HSE06 gives Au₂HgSiSSe₃ in Cm, monoclinic (using the Ag₂HgSiSSe₃ cell parameters) (remark: without LO-TO splitting) a highest-frequency Γ mode without LO–TO splitting of 484 cm^-1. r²SCAN gives Sr₂PtH₄ in I4/mmm, tetragonal (biaxial ε∥ = -1%, (001) plane) a min. optical phonon freq. at Γ (imag. as negative) of 86.03 cm^-1. vdW-DF-cx gives Ag₂CdSnS₄ in I4̄2m, tetragonal a formation energy per atom of -0.4 eV/atom. In the lab, Ag2CdSnS4 (phase not stated) shows a formation enthalpy of -383.3 kJ/mol (298 K). r²SCAN predicts that Hf₂VMo₂ in R3̄m, rhombohedral (+3.6% [112̄0] uniaxial strain, lateral dimensions fixed) has a mean nearest-neighbour distance of 2.699 Å, a shortest V–neighbor distance in the first coordination shell of 2.855 Å and a maximum first-shell bond length around vanadium of 3.238 Å. LDA predicts that MgHgO₂ in R3̄m, rhombohedral has a min. optical phonon freq. at Γ (imag. as negative) of 138.0 cm^-1. LDA predicts that Na₂CdF₆ in Fm3̄m, cubic has a formation energy per atom of -2.0 eV/atom. SevenNet-l3i5 (machine-learned potential) gives Pt3Zn in P4/mmm a volume per atom of 15 Å^3/atom. In experiments on Pt3Zn (Pm-3m), the volume is 14.75 Å³/atom (diffraction). LDA predicts that Ca2InSbO6 in C2/m has a mh* (harmonic average over directions) of 1.722 m0. HSE12 predicts that TiHfSSe₃ in P3m1, trigonal (P = 1 GPa) (remark: doubtful) has a calculated Eg (direct) of 0.990 eV. PET-OMat-S (machine-learned potential) gives CaNi4SiP2 in P4/mmm a bulk modulus K of 130 GPa. GGA-PBEsol predicts that Nb₂AuC in R3̄m, rhombohedral (remark: without LO-TO splitting) has a highest-frequency Γ mode without LO–TO splitting of 666 cm^-1. HSE06 predicts that LaHfPd₂Ga₂ in P3̄m1, trigonal has a calculated band gap Eg of 0.0 eV. SevenNet-l3i5 (machine-learned potential) predicts that Rb₂AcLaSe₄ in P2/m, monoclinic has a min. optical phonon freq. at Γ (imag. as negative) of 44.04 cm^-1. LDA gives SrMgO₂ in P4/nmm, tetragonal a calculated band gap Eg of 3.2 eV. GGA-PBEsol gives Mg₂Bi₃As in C2, monoclinic a volume per atom of 29 Å^3/atom. r2SCAN+D3(BJ) gives black P a volume per atom of 19 Å^3/atom. Experiment gives it a volume of 19.03 Å³/atom (293 K, diffraction). GGA-PBEsol gives Cs₄TlICl₄ in I4/m, tetragonal a mh* (harmonic average over directions) of 0.537 m0, a Hill-averaged shear modulus GH of 6.19 GPa, an E_VRH of 16.14 GPa, a highest zone-center phonon frequency of the computed cell of 131.4 cm^-1, a formation energy referenced to the I4 phases of Cs₄TlCl₅ and Cs₄TlI₅ of 10.13 meV per atom and a VRH Poisson's ratio of 0.304. GGA-PBEsol predicts that InGaCdO4 in Imma has a volume per atom of 13 Å^3/atom. PET-OMAD-S (machine-learned potential) gives YSc₂Rh₃ in P4/mmm, tetragonal a Hill-averaged shear modulus GH of 43.31 GPa, an E_VRH of 116.8 GPa, a C11 of 178.8 GPa, a C12 of 95.21 GPa, a C13 of 108.0 GPa and a C33 of 179.1 GPa. HSE06 predicts that FeGaPb in F-43m (remark: not the ground state) has an average DOS within approximately ±0.2 eV of the Fermi level of 0.558 states/eV per atom, a spin polarization near the Fermi level of -41.03 % and a maximum site-projected spin moment of 2.923 μ_B. HSE12s+SOC predicts that Hf₃C₂O in P3̄m1, trigonal has an average DOS within approximately ±0.2 eV of the Fermi level of 0.248 states/eV per atom. PET-MAD-S 1.6 (machine-learned potential) gives NaCuMgSnSe₄ in I4̄, tetragonal (remark: without LO-TO splitting) a highest-frequency Γ mode without LO–TO splitting of 283 cm^-1. GGA-PBEsol gives chalcopyrite LiInTe₂ (biaxial ε∥ = +1.6%, (110) plane) a volume per atom of 33 Å^3/atom. r²SCAN predicts that TlBiSTe in R3m, rhombohedral has a volume per atom of 32 Å^3/atom. SG4 predicts that BaBi in C2/m, monoclinic has a formation energy per atom of -0.8 eV/atom. r²SCAN gives Ti₆PdPt in Pm3̄, cubic (biaxial ε∥ = +0.75%, (110) plane) a volumetric mass density of 7.625 g/cm3, a mean nearest-neighbour distance of 2.570 Å, a shortest Pt–neighbor distance in the first coordination shell of 2.780 Å, a maximum first-shell bond length around platinum of 2.834 Å and an out-of-plane strain normal to (110) of -0.868 %. r²SCAN predicts that Pb₂Sn₂SSe₃ in Pmm2, orthorhombic (+0.75% axial strain in the [010] direction) has a calculated band gap Eg of 0.2 eV. GGA-PBEsol gives MgZn₄S₃Se₂ in R3m, rhombohedral a volume per atom of 21 Å^3/atom. HISS gives PdNiSn in P4/nmm, tetragonal a calculated band gap Eg of 0.0 eV. GGA-PBEsol predicts that La₃Cu in P4/mmm, tetragonal has a volume per atom of 28 Å^3/atom. HSE12s gives Pd₃Nb₂O₈ in P1̄, triclinic (remark: doubtful) a mh* (harmonic average over directions) of 1.634 m0. r2SCAN+rVV10 gives Ni₅Au in P4/mmm, tetragonal an average DOS within approximately ±0.2 eV of the Fermi level of 1.206 states/eV per atom, a spin polarization near the Fermi level of -73.70 % and a maximum site-projected spin moment of 0.801 μ_B.